DFT results

SnGeSiN<sub>4</sub> (Pm, monoclinic), neutral Ge-on-Si antisite defect (site 1 of 2), 28-atom simulation cell, with respect to the elemental phases by PET-MAD-S 1.6 (machine-learned potential) → formation enthalpy 2.45 eV
TiGeO<sub>4</sub> (Cmmm, orthorhombic), (0 1 0) facet, film thickness 9.6 Å by PBEsol → E<sub>surf</sub> 1.14 J/m^2
Sr<sub>2</sub>TiRuO<sub>6</sub> (P4/mmm, tetragonal) by PBEsol → electronic DOS in a window of about ±0.4 eV centered on the Fermi energy 0.354 states/eV per atom, spin polarization near E<sub>F</sub> -1.46 %, largest local spin magnetic moment μ<sub>spin</sub> 0.075 μ_B
CdCl2-type NiCl2 (R-3m), under -4.5% of biaxial strain in the (0001) plane by r2SCAN → largest local spin magnetic moment μ<sub>spin</sub> 1.576 μ_B [measured: unstrained NiCl2 (R-3m): ordered moment = 2.11 μB (for Ni)]
In<sub>2</sub>BAlN<sub>4</sub> (I-4, tetragonal), (1 0 0) facet, film thickness 11.4 Å by PBE0+D4 → electron affinity (EA) 4.22 eV
Pt2Ni3Cu (P2/m), (001) surface, 6.2 Å film by PET-OMat-S (machine-learned potential) → E<sub>surf</sub> 1.54 J/m^2
Na4ZnCdS4 (I222), (001) surface, 5.4 Å film by LDA → electron affinity (EA) 2.97 eV
RuAl<sub>2</sub> (I4/mmm, tetragonal), (1 1 0) facet, film thickness 4.4 Å by WC → electron work function 4.58 eV